Simulation summary

crystal & space group & theory & result & observed \\
\hline
cubic cesium silver bismuth bromide & Fm-3m & r2SCAN-L & length of lattice vector a 11.347 Å & a = 11.25 Å (cubic double perovskite, single crystal, 298 K) \\
Tl-2212 (Tl-2212) & - & RPBE & length of lattice vector a 3.946 Å; length of lattice vector c 30.776 Å & a = 3.855, c = 29.318 Å (tetragonal) \\
orthorhombic silicon disulfide & - & DFT-LDA & length of lattice vector a 5.749 Å; lattice parameter b 8.648 Å; length of lattice vector c 5.507 Å & a = 5.564 Å (structure determination, on the paper's own axes) \\
rhombohedral bismuth triiodide & - & r2SCAN+D3 & length of lattice vector a 7.584 Å; length of lattice vector c 20.999 Å & a = 7.5 Å \\